Task: estimate the HSE06 result for CrAsSe4 (C2/m) (magnetic moments in a 120° spiral).
Answer: highest spin magnetic moment among all atomic sites 2.940 μ_B

Task: estimate the HSE06 result for KTmS2 (R-3m).
Answer: highest spin magnetic moment among all atomic sites 1.989 μ_B

Q: What does r2SCANh give for SrFe2O6 (P63/mcm) (remark: not the ground state)?
A: The highest spin magnetic moment among all atomic sites is 2.659 μ_B.

Q: What does PBEsol give for UNCl (P4/nmm) (uniaxial [001] strain of +3%)?
A: The highest spin magnetic moment among all atomic sites is 1.543 μ_B, the strain energy E_s is 1.178 meV atom⁻¹ and the σ (uniaxial, tension positive) is 0.765 GPa.

Task: estimate the PBEsol+SOC result for NaGdO2 (sodium gadolinium oxide) (R-3m).
Answer: highest spin magnetic moment among all atomic sites 6.729 μ_B and largest absolute orbital contribution to an atom's magnetic moment 0.019 μ_B

Q: What does r2SCAN give for TiAg intermetallic (Fd-3m) (remark: doubtful)?
A: The highest spin magnetic moment among all atomic sites is 1.525 μ_B.

Q: What does HSE06 give for Cs2MnF2Br4 (I4/mmm)?
A: The highest spin magnetic moment among all atomic sites is 3.256 μ_B.

Task: estimate the SCAN0 result for BaTaRhO6 (barium tantalum rhodium oxide) (P312).
Answer: highest spin magnetic moment among all atomic sites 1.256 μ_B

Task: estimate the PBEsol+U result for LaCrCl2F4 (I4/mmm) (ferromagnetic configuration).
Answer: highest spin magnetic moment among all atomic sites 2.900 μ_B

Task: estimate the B1WC result for RuAgF6 (ruthenium silver fluoride) (P-31c) (pressure: 20 GPa).
Answer: highest spin magnetic moment among all atomic sites 2.055 μ_B

Task: estimate the r2SCAN result for CoGaB2O6 (R-3) (ferromagnetic configuration).
Answer: highest spin magnetic moment among all atomic sites 3.073 μ_B

Task: estimate the r2SCAN+D3(BJ) result for O (P4_2/mnm) (pressure: 8 GPa).
Answer: highest spin magnetic moment among all atomic sites 0.831 μ_B and median optical transition energy E_med 15.12 eV

Q: What does LDA+U give for MnBiO4 (manganese bismuth oxide) (I4_1/amd) (↑↑ spin arrangement)?
A: The highest spin magnetic moment among all atomic sites is 1.664 μ_B.

Experimentally, unstrained BiFeO3 (rhombohedrally distorted perovskite, R3c) has an ordered moment of 4.11 μB (single crystal, for Fe).
Q: What does HSE06 give for BiFeO3 (P4mm) (+3% uniaxial strain along [100])?
A: The highest spin magnetic moment among all atomic sites is 4.086 μ_B.

Q: What does HSEsol give for Ti4MnSe8 (titanium manganese selenide) (R-3m)?
A: The highest spin magnetic moment among all atomic sites is 4.376 μ_B.

Q: What does r2SCAN give for Sr2CoZnO2S2 (P3m1) (in the Sr2CoZnO2Se2 lattice)?
A: The highest spin magnetic moment among all atomic sites is 2.518 μ_B.

Task: estimate the optB88-vdW+U+SOC result for LaCuF6 (lanthanum copper fluoride) (R-3).
Answer: highest spin magnetic moment among all atomic sites 1.156 μ_B and largest absolute orbital contribution to an atom's magnetic moment 0.106 μ_B

Q: What does r2SCAN give for Hf2TiVO8 (hafnium titanium vanadium oxide) (Immm)?
A: The highest spin magnetic moment among all atomic sites is 1.003 μ_B and the total energy with respect to the Imm2-ordered phase is 0.215 meV atom⁻¹.

Q: What does r2SCAN+rVV10 give for C8H5NiS5 (P2_1) (pressure: 6 GPa)?
A: The highest spin magnetic moment among all atomic sites is 0.450 μ_B.

Task: estimate the HSE06 result for MgNiSn2O6 (R3) (spins alternating (10-11) planes).
Answer: highest spin magnetic moment among all atomic sites 1.737 μ_B

Task: estimate the HSE06 result for RuAlO3 (R-3).
Answer: highest spin magnetic moment among all atomic sites 0.881 μ_B

Q: What does HSE06 give for CsErSe2 (R-3m)?
A: The highest spin magnetic moment among all atomic sites is 2.966 μ_B.

Q: What does HSE06 give for TaFeAgO6 (tantalum iron silver oxide) (P312)?
A: The highest spin magnetic moment among all atomic sites is 3.102 μ_B.

Q: What does LDA give for Rh2Co (Cm) (spins parallel)?
A: The highest spin magnetic moment among all atomic sites is 1.629 μ_B.

Task: estimate the r2SCAN result for V2Bi5O12 (C2/m) (spins alternating (110) planes).
Answer: highest spin magnetic moment among all atomic sites 0.899 μ_B and total energy referenced to the ferromagnetically initialised calculation -37.64 meV per V atom

Q: What does LAK give for Ga2CrTeO8 (Cmmm) (+1.2% biaxial strain parallel to (001))?
A: The highest spin magnetic moment among all atomic sites is 2.182 μ_B.

Task: estimate the PBEsol result for CoB2SnO6 (R-3).
Answer: highest spin magnetic moment among all atomic sites 2.605 μ_B

Q: What does r2SCAN give for Gd2O2Te (I4/mmm)?
A: The highest spin magnetic moment among all atomic sites is 6.755 μ_B.

Task: estimate the OFR2 result for Nb2CoIrPt8 intermetallic (P-4m2).
Answer: highest spin magnetic moment among all atomic sites 1.986 μ_B

Task: estimate the HSE06 result for MgFe2O3 (magnesium iron oxide) (Immm) (in the MgCu2O3 lattice).
Answer: highest spin magnetic moment among all atomic sites 3.672 μ_B

Task: estimate the r2SCAN+rVV10 result for MnSbS2Br (C2/m) (-3% biaxial strain parallel to (001)).
Answer: highest spin magnetic moment among all atomic sites 4.472 μ_B

Q: What does B1WC give for Cs2MnF5 (cesium manganese fluoride) (P4/mmm) (+1.5% biaxial strain parallel to (001)) (remark: not the ground state)?
A: The highest spin magnetic moment among all atomic sites is 3.729 μ_B.